When SrTiN2 (P4/nmm) is measured, a = 3.882, c = 7.701 Å (powder, diffraction). Calculations on SrTiN$_2$ [No. 129] with HSE06 yield an a of 3.866 Å, a unit-cell parameter c of 7.699 Å, a density of 4.720 g/cm^3, a mean distance to the closest neighbouring atom of 2.070 Å and a closest atom–atom distance of 1.812 Å.
Calculations on Ta$_2$CN [No. 156] with r2SCAN yield an a of 3.256 Å, a unit-cell parameter c of 5.892 Å, a density of 11.90 g/cm^3, a mean distance to the closest neighbouring atom of 2.040 Å and a closest atom–atom distance of 2.038 Å.
With r2SCAN, we obtain for Hf$_\text{Nb}$ in Nb$_4$Mo$_5$ [No. 139] (1 of 12 replaced) an a of 9.673 Å, a unit-cell parameter c of 3.205 Å, an avg. dopant–NN distance (14 neighbors) of 3.009 Å and a volumetric strain based on volume per atom of 0.552 %.
With r2SCAN, we obtain for MnPdCu$_4$ [No. 216] an a of 6.756 Å.
Calculations on Cu$_\text{Os}$ in ThOs$_2$ [No. 227] (1 of 16 replaced) with r2SCAN yield an a of 7.680 Å, an avg. dopant–NN distance (6 neighbors) of 2.703 Å and a volumetric strain based on volume per atom of -0.554 %.
Calculations on Pb$_\text{In}$ in Zr$_5$In$_2$Sn [No. 140] (1 of 8 replaced) with r2SCAN yield an a of 7.590 Å, a unit-cell parameter c of 12.72 Å, an avg. dopant–NN distance (9 neighbors) of 3.012 Å and a volumetric strain based on volume per atom of 0.275 %.
Calculations on Pd substituting for Cu in BeCu2SiTe4 [I-42m] (1 in 8) with r2SCAN yield an a of 5.796 Å, a unit-cell parameter c of 12.01 Å, an avg. dopant–NN distance (4 neighbors) of 2.602 Å and a volumetric strain based on volume per atom of 0.413 %.
With r2SCAN, we obtain for Cs2SbSnH [P-1] an a of 4.572 Å, a unit-cell edge length b of 7.470 Å and a unit-cell parameter c of 11.71 Å.
In experiments on Fe2AlB2 (Cmmm), a = 2.923, b = 11.046, c = 2.875 Å (diffraction, on the paper's own axes). Calculations on Fe$_2$AlB$_2$ [No. 65] with r2SCAN yield an a of 2.893 Å, a unit-cell edge length b of 10.93 Å, a unit-cell parameter c of 2.864 Å, a density of 5.875 g/cm^3, a mean distance to the closest neighbouring atom of 2.000 Å and a mean Al–neighbor distance (2 nearest neighbors) of 2.250 Å.
With r2SCAN, we obtain for Mn substituting for Cu in CuCdAlTe3 [Cm] (1 in 6) an a of 14.54 Å, a unit-cell edge length b of 4.459 Å, a unit-cell parameter c of 6.212 Å, an avg. dopant–NN distance (4 neighbors) of 2.728 Å and a volumetric strain based on volume per atom of 1.801 %.
With PBEsol, we obtain for Ti$_3$In [No. 225] an a of 6.541 Å, a density of 6.133 g/cm^3, a mean distance to the closest neighbouring atom of 2.832 Å and a closest atom–atom distance of 2.832 Å.
With PBEsol, we obtain for W$_\text{Cr}$ in L12 CrPd$_3$ (1 of 8 replaced) an a of 3.851 Å, an avg. dopant–NN distance (12 neighbors) of 2.703 Å and a volumetric strain based on volume per atom of 0.482 %.